First-principles data

crystal & symmetry & case & functional & work function [eV] & expt. \\
\hline
Ba$_2$CoRhGa$_6$ & R$\bar{3}$m & (01$\bar{1}$2) surface plane, terminated by a half layer of Ba over 2 Ga & r2SCAN meta-GGA & 2.94 & - \\
Ag2CuAsO4 & P1 & (112) surface, ending in half a plane of O over Ag2As & r2SCAN meta-GGA & 5.23 & - \\
HfZr4TiSi4 & P4/m & (100) surface, ending in Hf over Si & r2SCAN meta-GGA & 3.31 & - \\
A15 Cr$_3$Si & - & (111) surface plane, terminated by 3 Cr over Si & r2SCAN meta-GGA & 4.04 & Cr3Si (phase not stated): work function = 3.23 eV (1400 K, thermionic emission) \\
La$_2$Cu$_3$Ga & Fmmm & (010) surface plane, terminated by LaCuGa over LaCu$_2$ & r2SCAN meta-GGA & 3.59 & - \\
Y$_4$Ni$_6$Al$_{23}$ & C2/m & (010) surface plane, terminated by Y$_4$Ni$_6$Al$_{23}$ over Y$_4$Ni$_6$Al$_{23}$ & r2SCAN meta-GGA & 4.26 & - \\
Sn$_5$Te$_6$ & R$\bar{3}$m & (10$\bar{1}$1) surface plane, terminated by Te over Sn, Te and Sn & r2SCAN+rVV10 & 4.74 & - \\
Ti$_2$S$_3$ & R$\bar{3}$ & (11$\bar{2}$3) surface plane, terminated by 3 S over 3 Ti & r2SCAN meta-GGA & 4.89 & - \\
HfFeGa5 & P4/mmm & (100) surface, ending in HfFeGa2 over 3 Ga & r2SCAN meta-GGA & 4.30 & - \\
Ba$_2$IrPtIn$_4$ & Amm2 & (100) surface plane, terminated by In over BaPt & r2SCAN meta-GGA & 3.79 & - \\
Nb2P5 & Pnma & (001) surface, ending in P over P, 2 Nb and P & r2SCAN meta-GGA & 5.14 & - \\
Y$_2$Co$_{12}$P$_7$ & P$\bar{6}$ & (10$\bar{1}$0) surface plane, terminated by Co over P and Y & r2SCAN meta-GGA & 3.77 & - \\
rock-salt LaSb & Fm-3m & (110) surface, ending in half a plane of LaSb over LaSb & r2SCAN+rVV10 & 3.84 & - \\
MoCr2C & Cmcm & (001) surface, ending in Cr over MoC & r2SCAN meta-GGA & 4.16 & - \\
YNiAl & P$\bar{6}$2m & (11$\bar{2}$1) surface plane, terminated by 2 Ni over 2 Y & r2SCAN meta-GGA & 3.36 & - \\
InNi4Tm (111) & F-43m, No. 216 & outermost layer In, subsurface Ni & r2SCAN meta-GGA & 4.49 & - \\
fcc Al & - & (110) surface plane, terminated by a half layer of Al over Al & r2SCAN meta-GGA & 4.02 & work function = 4.3 eV (fcc, (110) face, ultraviolet photoemission) \\
Pd$_5$AlSi & P4/mmm & (100) surface plane, terminated by a half layer of Pd$_2$Al over Pd$_3$Si & r2SCAN meta-GGA & 4.53 & - \\
CaNi$_2$Ge$_2$ & I4/mmm & (001) surface plane, terminated by a half layer of Ca over Ge & r2SCAN meta-GGA & 2.39 & - \\
Ta$_7$Mo & C2/m & (001) surface plane, terminated by Ta over Ta and Ta & r2SCAN meta-GGA & 3.68 & - \\
Ni$_2$AlO$_4$ & Fd$\bar{3}$m & (110) surface plane, terminated by NiO$_2$ over NiAlO$_2$ & r2SCAN meta-GGA & 5.90 & - \\
Ba$_2$Mn$_3$As$_2$O$_2$ & I4/mmm & (112) surface plane, terminated by a half layer of Mn over Ba & r2SCAN meta-GGA & 2.40 & - \\
CuVO$_3$ & Im$\bar{3}$ & (111) surface plane, terminated by Cu$_2$O$_4$ (out of Cu$_4$O$_6$) over 3 O & r2SCAN meta-GGA & 5.65 & - \\
CeNiAs & P$\bar{6}$m2 & (0001) surface plane, terminated by a half layer of Ce over NiAs & r2SCAN meta-GGA & 2.23 & - \\
Heusler Zr$_2$TiAl & - & (100) surface plane, terminated by TiAl over 2 Zr & r2SCAN meta-GGA & 3.43 & - \\
Zr4GaSi & I422 & (101) surface, ending in Zr over Ga & r2SCAN meta-GGA & 3.50 & - \\
SrTiPt$_2$Al & I$\bar{4}$m2 & (101) surface plane, terminated by a half layer of Sr over Ti & r2SCAN meta-GGA & 2.88 & - \\
MnV$_4$Se$_8$ & F$\bar{4}$3m & (111) surface plane, terminated by Mn over Se & r2SCAN meta-GGA & 5.78 & - \\
Y$_2$Ru$_4$IrB$_4$ & Fmmm & (010) surface plane, terminated by a half layer of Y$_2$Ir over 2 B & r2SCAN meta-GGA & 3.35 & - \\
epsilon-TiO & - & (11$\bar{2}$0) surface plane, terminated by 2 O over O & r2SCAN meta-GGA & 4.53 & TiO (phase not stated): work function = 4.7 eV (photoemission spectroscopy) \\
Cu$_7$Ag & Pmmm & (010) surface plane, terminated by Cu$_3$Ag over 4 Cu & r2SCAN meta-GGA & 4.45 & - \\
K$_8$Na$_3$Tl$_{13}$ & R$\bar{3}$m & (0001) surface plane, terminated by 3 Tl over K & r2SCAN meta-GGA & 2.89 & - \\